First-principles data

At the GGA-PBEsol level, orthorhombic Li₆NiSi₃Zn₂ [Imm2, #44] (wavelength: 555, thickness: 10) shows a contrast of the reflectance between polarisations at 555 nm of 6 points. According to strained cells' levels (r2SCAN, without spin-orbit coupling), trigonal HRbSiSn [P3m1, #156] (temperature: 300, bands: hse06, carriers: electrons, doping: 19) has an electrons' deformation potential of 6.4 eV. According to r²SCAN, tetragonal GaSb [I4̄m2, #119] has a formation energy of 0.07 eV/atom. Measurements on GaSb (F-43m) find a formation enthalpy of -41.9 kJ/mol. According to GGA-PBEsol, tetragonal Ga₂LiZn [P4/mmm, #123] has a phonon-limited resistivity at 300 K along the best direction of 6.17 μΩ cm, a ratio of the highest to the lowest resistivity by direction of 1.16, a phonon-limited resistivity at 77 K by Ziman's formula of 1.14 μΩ cm, a rise of the phonon-limited resistivity with temperature at 300 K of 0.36 % per K, a Drude lifetime of the electrons at 300 K of 8.2 fs and a plasma energy in PBEsol of 9.62 eV. At the r2SCAN+rVV10 level, tetragonal Ca₃InS₄ [I4/mmm, #139] shows a least plasma energy over polarisations of 0.21 eV, a share of sunlight that a flat surface absorbs of 69 %, a plasmonic quality −ε1/ε2 at 633 nm of 0.00, a reflectance at 633 nm of 12 %, a transmittance of daylight through a film 10 nm thick of 91 % and a contrast of the reflectance between polarisations at 633 nm of 12 points. According to PBE, for the best-conducting or the mean polarisation, rhombohedral HfKS₂ [R3̄m, #166] (wavelength: 633, thickness: 10) has an energy of the lowest plasmon for the best-conducting or the mean polarisation of 1.75 eV and a photon energy at which transitions between bands give an ε2 of 1 for the best-conducting or the mean polarisation of 2.53 eV. At the r2SCAN+rVV10 level, trigonal As₄Ba₃Sb₂Th₃ [P3̄m1, #164] shows a formation energy of -1.47 eV/atom. According to r2SCAN+rVV10, BaTa2O2Cl8 [P4nc] (no spin) has a formation energy of -2.27 eV/atom. According to HSE, cubic Be₃Ca₃O₁₂W₂ [Ia3̄d, #230] has a computed band gap of 4.60 eV. At the r2SCAN+rVV10 level, Sillén-type BaBiBrO₂ shows a density of 6.71 g/cm³, an energy above competing phases of -76 meV/atom and a cohesive energy of 4.58 eV/atom. According to r²SCAN, zinc-blende BP [F4̄3m, #216] has an electronic permittivity of 8.74, a lowest optical vibration at Γ of 819 cm⁻¹ and a highest vibration at Γ, with the longitudinal shift of 823 cm⁻¹. In experiments on it, the electronic permittivity is 8.2 (zinc-blende). At the r2SCAN+rVV10 level, CsSbB6O12 [R3] shows a magnetic moment of 0.00 μB/atom. At the r2SCAN+rVV10 level, Na2LuO2 [R-3m] shows a ratio of the second-greatest to the greatest of the three principal plasma energies of 1. According to r2SCAN+rVV10, hexagonal AgNd₃Se₇Si [P6₃, #173] has a formation energy of -1.58 eV/atom. According to r²SCAN, YbOs4Sb12 [Im-3] has a magnetic moment of 0.00 μB/atom. At the r²SCAN level, hexagonal Ir₂SiZr [P6₃/mmc, #194] (element: Zr) shows a mean screening shift of Zr 3d5/2 of 0.28 eV.